Calculations on PdNiGeSi (P4mm) (-1.6% isotropic strain within the (100) plane) with GGA-PBE yield an electronic DOS in a window of about ±0.2 eV centered on the Fermi energy of 0.301 states/eV per atom, an energy relative to the unstrained structure of 2.014 meV atom⁻¹ and an average in-plane stress (σxx + σyy)/2 (tensile > 0) of -2.095 GPa.
Calculations on GeBiSbTe4 (R-3m) with r²SCAN+rVV10 yield an a-axis length of 4.292 angstrom, a unit-cell edge length c of 83.68 angstrom, a volumetric mass density of 6.819 g/cm3, an average nearest-neighbor distance of 3.004 angstrom, a shortest Te nearest-neighbour distance of 2.984 angstrom and a longest center-to-vertex distance in the Te coordination polyhedron of 3.254 angstrom.
Calculations on GaAl2N3 (I-4m2) with TASK yield a calculated energy gap of 4.5 eV. In experiments on GaAl2N3 (alloy, P63mc), the band gap is 4.87 eV (film, optical transmittance and reflectance).
Calculations on Li4MnSb2 (I4/mcm) with GGA-PBE yield a formation energy of -0.1 eV/atom.
With SevenNet-0 (machine-learned potential), we obtain for ordered InGa0.5Al0.5O3 (Cm) a wavenumber of the lowest-lying optical phonon at the Brillouin zone centre (negative if imaginary) of -91.29 cm⁻¹.
With rev-vdW-DF2, we obtain for WNb3S7Se (P3m1) (remark: doubtful) an electronic DOS in a window of about ±0.4 eV centered on the Fermi energy of 0.530 states/eV per atom.
With HSE06@PBE, we obtain for ordered Ge0.5Si0.5O2 (P-42_1m) a calculated smallest direct gap of 4.549 eV.
With GFN1-xTB (tight binding), we obtain for ordered W0.5Mo0.5Se1.75Te0.25 (Cm) (+1.5% isotropic strain within the (100) plane) (remark: doubtful: it relaxed to a cell whose proportions differ from the given one's by over 8%) an energy relative to the unstrained structure of 4.322 meV atom⁻¹ and an average in-plane stress (σxx + σyy)/2 (tensile > 0) of 2.338 GPa.